Within DFT (r2SCAN), AgCdMgSe4Tl [#7] is found to have a calculated density of 5.59 g/cm^3, a ΔE vs. competing phases of 16 meV per atom and a cohesion energy of 2.90 eV per atom. N3Ta2 [#63] was studied in DFT (r2SCAN), where its net magnetization equals 0.00 μB/atom. Cr3Li4O16ScSi4 [#3] was studied in r2SCAN+U, where its highest magnetic moment on any atom equals 2.41 Bohr magnetons, its spontaneous magnetization equals 0.00 T and its E(lowest non-FM order) − E(FM) equals -24 meV per magnetic atom. Ga6O14Sr4 (10-10) [#160] was studied in DFT (r2SCAN), where its E_surf equals 1.09 J/m^2. Within r2SCANh, Al4Cd3Se15Zn7 [#1] is found to have a theoretical minimum vertical gap between the valence and conduction bands of 2.92 eV, a calculated density of 4.85 g/cm^3 and a ΔE vs. competing phases of 40 meV per atom. Ba4Sr12LaAsS16 [P-1] was studied in r2SCAN+rVV10, where its G equals 33 GPa and its Young's modulus of elasticity equals 83 GPa. As15Cu8O48Te [#5] was studied in DFT (r2SCAN) (remark: the magnetic order is undecided), where its highest magnetic moment on any atom equals 0.68 Bohr magnetons, its spontaneous magnetization equals 0.11 T, its absolute value of the spin polarization at EF equals 100 % and its E(lowest non-FM order) − E(FM) equals 4 meV per magnetic atom. Within DFT (r2SCAN), HfPdS6Ti2 (10-12) [#149] is found to have an E_surf of 0.51 J/m^2. Measurements on BaO3Zr (cubic perovskite, Pm-3m) find a band gap of 4.76 eV (UV-visible transmittance). BaO3Zr [#194] was studied in hybrid DFT (HSE06), where its theoretical Eg equals 4.64 eV. Within vdW-DF-cx, MoAs23Te12Se24 [Pm] (remark: the magnetic order is undecided) is found to have a net magnetization of 0.05 μB/atom. L10 CdPt (101) (slab: large) was studied in DFT (r2SCAN), where its r²SCAN adsorption energy of H equals -0.55 eV, its r²SCAN adsorption energy of S equals -1.23 eV and its r2SCAN adsorption energy of H relative to that of S equals 0.68 eV. Within DFT (r2SCAN), a neutral vacancy on the Ga sublattice in B4Ga2VW2 [#71] (Ga-rich chemical potentials) is found to have a defect formation enthalpy ΔHf of -0.41 eV. GaInO5Ti [#14] was studied in r2SCAN+rVV10, where its calculated density equals 5.90 g/cm^3 and its cohesion energy equals 5.59 eV per atom. MgHg3Te4 [P-43m] was studied in r2SCANh, where its theoretical Eg equals 0.81 eV. Within r2SCAN+rVV10, Ac2GaN3 [#62] is found to have a K0 of 120 GPa. ordered Ni2Sn0.5Ge0.5 (011) [#31] (treated as non-magnetic) was studied in DFT (r2SCAN), where its E_surf equals 1.32 J/m^2.